Computed values

geikielite (MgTiO3) (#148)
functional: PET-MAD-S 1.6 (machine-learned potential)
cell volume per atom: 10.2 Å³ per atom
experiment: volume 10.25 Å³/atom (diffraction)